crystal; symmetry; system; measured; functional; remark; result
4H(a)-tantalum(IV) selenide; -; +3% (0001) biaxial strain; unstrained TaSe2 (P63/mmc): volume 21.58 Å³/atom (diffraction); rev-vdW-DF2; -; average volume per atom 22.8 A^3/atom
Nb3MoSe2Te6; P3m1; -1% [1-100] uniaxial strain; -; rev-vdW-DF2; -; "N(E) within ~0.4 eV of EF 0.688 states/eV per atom; total energy per atom referenced to zero strain 0.756 meV/atom; σ_uniaxial (tensile > 0) -0.818 GPa"
BeHgCuTe3; Imm2; -; -; r²SCAN; doubtful: the result may have an error that comes from the set-up or the analysis; average first-shell bond length around the Te site 2.570 Å
Co2MnNi6; C2/m; -; -; r²SCAN+rVV10; -; "N(E) within ~0.2 eV of EF 0.848 states/eV per atom; spin polarisation near the Fermi level -68.02 %; max. atomic spin moment ms 3.507 μB"
Sb4S2Se3Te; Pm; -; -; Hartree-Fock; -; median photon energy of the optical transitions 6.680 eV
Cs2Sr2PAs; P4mm; -; -; LAK; -; theoretical band gap Eg 1.64 eV
Au2HgSiS2Se2; Fmm2; -; -; LDA; -; E_form -0.19 eV atom⁻¹
tetragonal magnesium difluoride; -; +3% (110) biaxial strain; -; r²SCAN; -; "total energy per atom referenced to zero strain 14.76 meV/atom; direction-averaged in-plane stress σip (positive for tension) 6.834 GPa"